Computed values

We ran PBEsol on Mn7Co (No. 225) (remark: not the ground state; doubtful) and found that its incompressibility is 310 GPa. We ran HSE06 on Hf2CBi (No. 194) and found that its incompressibility is 139 GPa. When W5Al4 (No. 139) is calculated with EAM (force field) (remark: doubtful: it relaxed to a cell whose proportions differ from the given one's by over 8%), the incompressibility is 166 GPa. We ran HSE06 on HfPd9Ga2 (P4/mmm) and found that its incompressibility is 170 GPa. We ran r²SCAN on WNiAs2 (No. 194) and found that its incompressibility is 173 GPa. We ran PBEsol on CaCoNiGe2 (P42/mmc) and found that its incompressibility is 101 GPa. We ran r²SCAN on Pt7Pb (Fm-3m) and found that its incompressibility is 230 GPa. We ran SevenNet-l3i5+D3(BJ) (machine-learned potential) on Y2SSe2 (No. 160) (in the Bi2SSe2 lattice) and found that its incompressibility is 31 GPa. When Sn3In3Ir4 (No. 10) is calculated with r²SCAN, the incompressibility is 151 GPa. We ran PET-OMat-S (machine-learned potential) on Ba4Pd4Li3CuZn4 (R3m) and found that its incompressibility is 36 GPa. We ran SevenNet-0 (machine-learned potential) on ordered InAs0.875Sb0.125 (No. 146) and found that its incompressibility is 45 GPa. We ran PBEsol on delta-TaN (Fm-3m) and found that its incompressibility is 359 GPa. Experimentally, TaN (P-6m2) has a bulk modulus of 351 GPa (powder, in situ high-pressure X-ray diffraction).